rocksalt CrN was studied in r2SCAN (remark: not the ground state), where its density of states within about 0.2 eV of the Fermi level equals 0.372 states/eV per atom, its mean Fermi velocity equals 2.556 10⁵ m/s, its spin polarisation near the Fermi level equals 74.53 % and its largest spin moment on one atom equals 2.691 μB. In the lab, it shows an ordered moment of 2.4 μB (for Cr, in the orthorhombic phase below the Néel point, by neutron diffraction).

L12-ordered NiPt3 was studied in optB88-vdW, where its density of states within about 0.2 eV of the Fermi level equals 1.685 states/eV per atom, its spin polarisation near the Fermi level equals -44.20 % and its largest spin moment on one atom equals 0.756 μB.

Within LDA, 1T-CoTe2 is found to have a density of states within about 0.2 eV of the Fermi level of 0.514 states/eV per atom and a mean Fermi velocity of 5.598 10⁵ m/s.

Within revPBE, rhombohedral Zr2Nb2WC5 in No. 166 is found to have a density of states within about 0.2 eV of the Fermi level of 0.318 states/eV per atom.